With GLLB-SC, we obtain for wurtzite BeO (P63mc) (+5.4% shear strain between [0001] and [1-100]) a computed bandgap of 11.09 eV. Experiment gives unstrained BeO (wurtzite, P63mc) a band gap of 10.6 eV.